DFT results

r2SCAN gives CsCl-type AlRh (+1.5% biaxial strain in the (001) plane) a mean density of states in a window of roughly ±0.2 eV centred on E_F of 0.323 states/eV per atom, an avg. Fermi velocity v_F of 5.117 10⁵ m/s, an E_strain of 6.811 meV atom⁻¹ and an average in-plane stress (σ_xx + σ_yy)/2 (tensile > 0) of 5.654 GPa.

HSE06 predicts that Be₂Te₅Zn₃ in R3m has a calculated energy gap of 2.7 eV. When Be2Te5Zn3 (alloy, F-43m) is measured, the smallest direct gap is 2.97 eV (film, doped, 295 K, optical absorption edge).

HSE03 predicts that CrCs₄Te₄ in I4̄2m has a maximum local spin moment of 2.876 μB.

HSE06 gives Au₅Ni₄Pd in Cmmm (remark: doubtful) an E_f of -0.1 eV per atom.

PBEsol+DMFT gives AsBOV in P4/nmm a maximum PM-phase persistent d-shell moment of 2.570 μB and a largest instantaneous d-shell magnetic moment of 2.747 μB.

PBEsol predicts that NiAs-type VS in P63/mmc has a mean density of states in a window of roughly ±0.2 eV centred on E_F of 0.717 states/eV per atom and an avg. Fermi velocity v_F of 3.771 10⁵ m/s.

PET-OMat-S (machine-learned potential) predicts that La₂PdPtY₃ in P1̄ (+1.5% biaxial strain in the (001) plane) has an E_strain of 3.004 meV atom⁻¹ and an average in-plane stress (σ_xx + σ_yy)/2 (tensile > 0) of 1.094 GPa.

LDA predicts that SbSe in Imm2 (-1.5% biaxial strain in the (010) plane) has a calculated energy gap of 0.0 eV.